First-principles data

[PET-OMat-S+D3(BJ) (machine-learned potential)] Hg2SO4 in P2/c, no. 13, -1% biaxial strain in the (001) plane: volume per atom = 17.3 Å³/atom [lab value: unstrained Hg2SO4 (P2/c): volume = 16.59 Å³/atom (295 K, diffraction)]
[optB88-vdW] Heusler TiCo2Mn in Fm-3m, no. 225: B0 = 171 GPa
[PBE] Al6SiGe in P-6m2, +3% uniaxial strain along [1-100] (remark: doubtful): E_strain = 2.938 meV per atom
[PET-OMat-S (machine-learned potential)] CuPdNiZn in F-43m, no. 216 (remark: without LO-TO splitting): highest optical phonon frequency at Γ = 223 cm-1
[PBEsol] NiZnSn2 in P-3m1, no. 164: length of lattice vector a = 4.164 Å, length of lattice vector c = 4.974 Å, density ρ = 8.037 g cm⁻³, mean nearest-neighbour distance = 2.553 Å
[MACE-MPA-0+D3(BJ) (machine-learned potential)] In2PAs in Fdd2, no. 43: volume per atom = 27.2 Å³/atom
[PBEsol] Cu3Sn in P63/mmc, no. 194, -1.5% uniaxial strain along [1-100]: σ (uniaxial, tension positive) = -1.068 GPa
[HSE06] PbSbAsO6 in P312, +2.4% biaxial strain in the (0001) plane: calculated smallest valence-to-conduction band gap at the same k-point = 3.215 eV
[MACE-MPA-0 (machine-learned potential)] Li6O2ClBr in P4/mmm, no. 123, -1% biaxial strain in the (001) plane: min. optical phonon freq. at Γ (imag. as negative) = 105.8 cm-1
[PBEsol] Zn3SeTe2 in C222, no. 21: electron effective mass = 0.05 m₀
[PBEsol] HfTiN2 in C2/m, no. 12, R-3m order: volume per atom = 10.4 Å³/atom
[PBE] WAl2 in P63/mmc, no. 194: N(E) within ~0.4 eV of EF = 0.694 states/eV per atom